## Cd3BeTeS3 (#160)
PET-MAD-S 1.6 (machine-learned potential) results
bulk elastic modulus: 59 GPa

## Au9Pt2Ni (#12), biaxially strained by +3% in the (001) plane
DFT (PBEsol) results
remark: without LO-TO splitting
top zone-centre optical mode: 195 cm^-1

## Ga2NP (#156)
PET-MAD-S 1.6 (machine-learned potential) results
volume: 15.5 Å3/atom

## Na2CdSnTe4 (I-4)
r2SCAN meta-GGA results
directional harmonic mean hole mass ⟨1/mh*⟩⁻¹: 0.464 m_e

## davemaoite (calcium metasilicate) (#221)
DFT-LDA results
minimum optical phonon frequency ω_min at the Γ point (imaginary modes negative): 225.5 cm^-1
average high-frequency dielectric constant: 3.821
direction-averaged n(0): 1.955
signed birefringence (nε − nω): 0.000
lab value: CaSiO3 (amorphous): refractive index 1.628 (at 589 nm, glass); CaSiO3 (wollastonite, P-1): size of the birefringence 0.014 (single crystal, at 589 nm)

## K2NaLiZn2Te4 (C222)
TASK results
computed bandgap energy: 2.66 eV

## sodium tetrathiotantalate (Na3TaS4) (#121)
HISS results
electron band mass: 1.00 m_e

## MoZrS3Te (#156)
rVV10 results
c33: 50.47 GPa
c44: 8.06 GPa
Poisson's ratio (Hill): 0.302

## SnNi4Y2Si3 (#38)
PBEsol+DMFT results
largest long-lived d-shell local moment in the paramagnetic state: 0.061 μB
maximum short-time (τ = 0) d-shell moment: 0.971 μB
quasiparticle mass renormalization: 1.166

## PdYAs (#216)
DFT-LDA results
c44: 50.28 GPa
Poisson's ratio (Hill): 0.330
longitudinal sound velocity vl (polycrystalline): 4.835 km/s
transverse elastic wave velocity in the polycrystal: 2.435 km/s
θD from the mean sound velocity: 297.6 K

## CoPt3 (Pm-3m)
r2SCAN meta-GGA results
unit cell dimension a: 3.871 Å
crystallographic density Dx: 18.45 g/cm3
mean nearest-neighbour (NN) spacing: 2.737 Å
d_min(Pt–first shell): 2.737 Å
longest center-to-vertex distance in the Pt coordination polyhedron: 2.737 Å
lab value: a = 3.831 Å (Cu3Au (L1_2) type, ordered at 700 C)

## Ti2CSi MAX phase, biaxially strained by +1% in the (0001) plane
DFT (PBEsol) results
D(E) averaged from about 0.2 eV below to about 0.2 eV above EF: 0.378 states/eV per atom
E_strain: 2.658 meV per atom
mean in-plane stress (negative in compression): 3.269 GPa

## Al2Cs2N2S (#12)
r2SCAN meta-GGA results
computed bandgap energy: 1.89 eV

## LiICl2 (P63/mmc)
optB88-vdW results
minimum optical phonon frequency ω_min at the Γ point (imaginary modes negative): -29.65 cm^-1

## KSeBiS (#8)
DFT-LDA results
E_f: -0.73 eV/atom

## V3TaO10 (#1)
PET-OMat-S+D3(BJ) (machine-learned potential) results
transverse elastic wave velocity in the polycrystal: 3.552 km/s
θD from the mean sound velocity: 530.2 K

## Mg4PAsI2 (P2/m)
N12 results
remark: doubtful
electron band mass: 0.26 m_e

## Zn3Hg2MgTe6 (#156), uniaxially strained by -2.4% along [0001]
r2SCAN meta-GGA results
minimum optical phonon frequency ω_min at the Γ point (imaginary modes negative): 15.87 cm^-1

## AuRb4Br3 (#65)
PET-OMAD-S (machine-learned potential) results
minimum optical phonon frequency ω_min at the Γ point (imaginary modes negative): 27.61 cm^-1

## orthorhombic lanthanum gallate, +1.2% shear deformation between [100] and [010]
r2SCAN meta-GGA results
minimum optical phonon frequency ω_min at the Γ point (imaginary modes negative): 60.58 cm^-1
average high-frequency dielectric constant: 4.633
direction-averaged n(0): 2.152

## 1T-molybdenum ditelluride (#164)
r2SCAN+rVV10 results
E_f: -0.12 eV/atom
lab value: MoTe2 (P21/m): formation enthalpy -84 kJ/mol (powder, 298.15 K, quoted from O'Hare and Hope)

## KGaGeSe3S (P1)
r2SCAN meta-GGA results
static dielectric constant: 7.9

## ordered Si0.1Ge0.9 (#119), uniaxially strained by -1.6% along [110]
r2SCAN0 results
computed bandgap energy: 1.54 eV

## MoAl (Fd-3m)
HSE06 hybrid DFT results
minimum optical phonon frequency ω_min at the Γ point (imaginary modes negative): 184.0 cm^-1

## germanium disulfide (GeS2) (#122)
vdW-DF-cx results
computed lowest direct bandgap: 2.727 eV

## MgNa2SiTe4 (#121), same cell size and shape as Na2MgSiSe4
HSE06 hybrid DFT results
mean nearest-neighbour (NN) spacing: 2.674 Å
first-shell ⟨d⟩ at the Te site: 2.488 Å

## TlRbO2 (#160), same cell size and shape as KTlO2
DFT (PBEsol) results
computed bandgap energy: 1.16 eV

## ZnHgMgS3 (#8)
r2SCAN meta-GGA results
remark: doubtful
lattice thermal conductivity at 300 K, averaged over x, y and z: 2.856 W/(m K)
isotropic average of the lattice thermal conductivity tensor at 300 K in the absence of isotopic disorder: 2.902 W/(m K)

## Sc2N (#141)
DFT (PBEsol) results
minimum optical phonon frequency ω_min at the Γ point (imaginary modes negative): 202.5 cm^-1

## SrCaS2O8 (P-3m1)
DFT (PBEsol) results
bulk elastic modulus: 62 GPa

## Rb2Mg2AsBi (P4mm)
r2SCAN meta-GGA results
remark: without LO-TO splitting
top zone-centre optical mode: 267 cm^-1

## VHfI6 (#162)
r2SCAN meta-GGA results
remark: not the ground state
computed bandgap energy: 0.91 eV